Computed values

Within PBEsol, CdPbS2 [P3m1] (2 GPa) is found to have a mean electron effective mass of 0.38 m_e.
As measured, FeSi2 (Cmce) has a band gap of 0.81 eV (beta (orthorhombic), single crystal, 4 K, optical transmission). FeSi2 [Cmce] was studied in DSH, where its calculated band gap equals 1.6 eV.